cubic Li2S, at a pressure of 10 GPa by DFT (PBE) => Hill-averaged Poisson ratio 0.273, longitudinal sound speed in the polycrystalline material 8.226 km/s, transverse acoustic velocity vT in polycrystalline form 4.601 km/s, Debye temperature (elastic) 647.6 K
HfPtSi [F-43m] by RPBE => Hill-averaged Poisson ratio 0.320, longitudinal sound speed in the polycrystalline material 4.542 km/s, transverse acoustic velocity vT in polycrystalline form 2.335 km/s, Debye temperature (elastic) 290.3 K
alpha-Ca, at a pressure of 6 GPa by DFT (PBEsol) => Hill-averaged Poisson ratio 0.363 [lab value: Ca (Fm-3m) at ambient pressure: Poisson's ratio 0.31 (348 K)]
zinc blende CdTe [F-43m], under biaxial strain of -1.2% in the (001) plane by DFT (PBEsol) => Hill-averaged Poisson ratio 0.354, longitudinal sound speed in the polycrystalline material 3.235 km/s, transverse acoustic velocity vT in polycrystalline form 1.537 km/s, Debye temperature (elastic) 159.0 K [lab value: unstrained CdTe (F-43m): Debye temperature 161 K (calorimetric, low-temperature heat capacity); unstrained CdTe (zincblende, F-43m): Poisson's ratio 0.41, longitudinal speed of sound 3.35 km/s, transverse speed of sound 1.7 km/s (300 K)]
B1 AgCl by DFT (PBEsol) => Hill-averaged Poisson ratio 0.434, longitudinal sound speed in the polycrystalline material 3.377 km/s, transverse acoustic velocity vT in polycrystalline form 1.150 km/s, Debye temperature (elastic) 142.9 K [lab value: Poisson's ratio 0.415 (rock salt, 293 K, Hill average of single-crystal constants, ultrasonic pulse), longitudinal speed of sound 3.132 km/s (rock salt, 293 K, Hill average of single-crystal constants, ultrasonic pulse), transverse speed of sound 1.206 km/s (rock salt, 300 K, Hill average of single-crystal constants, ultrasonic pulse), Debye temperature 180 K]
ZnTe [F-43m], at a pressure of 3 GPa by DFT (PBEsol) => Hill-averaged Poisson ratio 0.335, longitudinal sound speed in the polycrystalline material 4.022 km/s, transverse acoustic velocity vT in polycrystalline form 2.006 km/s, Debye temperature (elastic) 224.6 K [lab value: ZnTe (F-43m) at ambient pressure: Poisson's ratio 0.3 (isotropic average of measured elastic constants), longitudinal speed of sound 3.8 km/s (298 K), Debye temperature 220 K (from elastic constants, from measured elastic constants)]
rock salt PbSe [Fm-3m] by DFT (PBEsol) => Hill-averaged Poisson ratio 0.264, longitudinal sound speed in the polycrystalline material 3.350 km/s, transverse acoustic velocity vT in polycrystalline form 1.897 km/s, Debye temperature (elastic) 205.8 K [lab value: Poisson's ratio 0.29 (rock salt, ultrasonic sound velocity), longitudinal speed of sound 3220 m/s (NaCl type), transverse speed of sound 1750 m/s (300 K, ultrasonic pulse-echo), Debye temperature 138 K (200 K, calorimetric)]
MgZnSSe [Pmm2], under biaxial strain of +0.8% in the (010) plane by DFT (PBEsol) => Hill-averaged Poisson ratio 0.336, longitudinal sound speed in the polycrystalline material 4.898 km/s, transverse acoustic velocity vT in polycrystalline form 2.436 km/s, Debye temperature (elastic) 287.9 K